Calculated properties

Crystal	Symmetry	System	Functional	Remark	Result	experiment
ZrScCo4Si4	Cmmm	-	GGA-PBEsol	-	density ρ 6.093 g/cm3; average distance from each atom to its closest neighbor 2.350 Å; a-axis length 5.261 Å; cell length b 9.543 Å; unit cell dimension c 5.258 Å; mean interatomic distance between scandium and its 16 nearest neighbouring atoms 2.954 Å	-
wurtzite GaAs	P63mc	-	GGA-PBEsol	-	density ρ 5.292 g/cm3; average distance from each atom to its closest neighbor 2.449 Å; a-axis length 3.991 Å; unit cell dimension c 6.580 Å; average of the 4 shortest interatomic distances from the As site 2.452 Å	a = 3.989, c = 6.564 Å (powder); GaAs (F-43m): density = 5.32 g/cm³ (semi-insulating)
beta-lithium antimonide	-	biaxially strained by +0.8% in the (001) plane	r2SCAN meta-GGA	-	density ρ 3.369 g/cm3; average distance from each atom to its closest neighbor 2.837 Å; minimum distance from Sb to its nearest neighbors 2.837 Å; longest Sb–X distance (X = first-shell neighbor) 2.837 Å; strain perpendicular to the (001) plane -0.717 %	unstrained Li3Sb (β, Fm-3m): density = 3.34 g/cm³ (X-ray density)
ordered AlSb0.5P0.5	P-4m2	-	GGA-PBEsol	-	density ρ 3.494 g/cm3; average distance from each atom to its closest neighbor 2.473 Å; mean interatomic distance between phosphorus and its 4 nearest neighbouring atoms 2.425 Å; mean interatomic distance between antimony and its 4 nearest neighbouring atoms 2.617 Å	-
zinc-blende AlP	F-43m	-1% biaxial strain in the (001) plane	GGA-PBEsol	-	density ρ 2.374 g/cm3; average distance from each atom to its closest neighbor 2.361 Å; minimum distance from P to its nearest neighbors 2.361 Å; longest P–X distance (X = first-shell neighbor) 2.361 Å; strain perpendicular to the (001) plane 1.024 %	unstrained AlP (cubic, F-43m): density = 2.4 g/cm³ (300 K)
SrCd2As2	P-3m1	-	GGA-PBEsol	-	density ρ 6.110 g/cm3; average distance from each atom to its closest neighbor 2.799 Å; a-axis length 4.444 Å; unit cell dimension c 7.347 Å; average of the 6 shortest interatomic distances from the Sr site 3.150 Å	a = 4.46, c = 7.42 Å
ScGaAlN3	P3m1	-	GGA-PBEsol	-	density ρ 5.266 g/cm3; average distance from each atom to its closest neighbor 2.106 Å; a-axis length 3.023 Å; unit cell dimension c 7.320 Å; average of the 6 shortest interatomic distances from the Ga site 2.126 Å	-
KYS2	R-3m	-	GGA-PBEsol	-	density ρ 3.183 g/cm3; average distance from each atom to its closest neighbor 2.842 Å; a-axis length 3.995 Å; unit cell dimension c 21.76 Å; average of the 6 shortest interatomic distances from the Y site 2.737 Å	a = 4.022 Å (X-ray diffraction)
zirconium silicate	I4_1/amd	-	GGA-PBEsol	-	density ρ 4.644 g/cm3; average distance from each atom to its closest neighbor 1.715 Å; a-axis length 6.618 Å; unit cell dimension c 5.986 Å; mean interatomic distance between zirconium and its 8 nearest neighbouring atoms 2.197 Å	density = 4.69 g/cm³ (zircon, 298 K), a = 6.58, c = 5.93 Å (zircon)
CaRu2P2	I4/mmm	-	GGA-PBEsol	-	density ρ 6.441 g/cm3; average distance from each atom to its closest neighbor 2.479 Å; a-axis length 4.032 Å; unit cell dimension c 9.648 Å; average of the 5 shortest interatomic distances from the P site 2.361 Å	a = 4.044 Å (122-type tetragonal, powder XRD)
Pb2NH	R-3m	-	GGA-PBEsol	-	density ρ 10.61 g/cm3; average distance from each atom to its closest neighbor 2.541 Å; a-axis length 3.606 Å; unit cell dimension c 17.90 Å; average of the 6 shortest interatomic distances from the Pb site 2.562 Å	-
ordered Sc0.75Al0.25N	P-6m2	-	GGA-PBEsol	-	density ρ 3.637 g/cm3; average distance from each atom to its closest neighbor 2.092 Å; a-axis length 3.626 Å; unit cell dimension c 8.738 Å; average of the 4 shortest interatomic distances from the Sc site 2.112 Å	-
titanium diselenide	Pbcn	-	r2SCAN meta-GGA	-	density ρ 5.150 g/cm3; average distance from each atom to its closest neighbor 2.469 Å; a-axis length 5.726 Å; cell length b 7.380 Å; unit cell dimension c 6.280 Å; average of the 3 shortest interatomic distances from the Se site 2.558 Å	TiSe2 (hexagonal, P-3m1): density = 5.26 g/cm³
HgCdTe2	P-4m2	-	GGA-PBEsol	-	density ρ 6.851 g/cm3; average distance from each atom to its closest neighbor 2.815 Å; a-axis length 4.607 Å; unit cell dimension c 6.488 Å; average of the 4 shortest interatomic distances from the Hg site 2.822 Å	-
B2 MgAg	Pm-3m	+3% biaxial strain in the (001) plane	GGA-PBEsol	doubtful: the k-mesh, or the interpolation on it, may be too coarse	density ρ 6.035 g/cm3; average distance from each atom to its closest neighbor 2.872 Å; minimum distance from Mg to its nearest neighbors 2.872 Å; longest Mg–X distance (X = first-shell neighbor) 2.872 Å; strain perpendicular to the (001) plane -3.231 %	unstrained MgAg (beta', Pm-3m): density = 6.089 g/cm³ (single crystal, 150 K)
ordered Sc0.75In0.25N	I4/mmm	-	GGA-PBEsol	-	density ρ 5.489 g/cm3; average distance from each atom to its closest neighbor 2.230 Å; a-axis length 4.516 Å; unit cell dimension c 9.069 Å; average of the 6 shortest interatomic distances from the In site 2.290 Å	-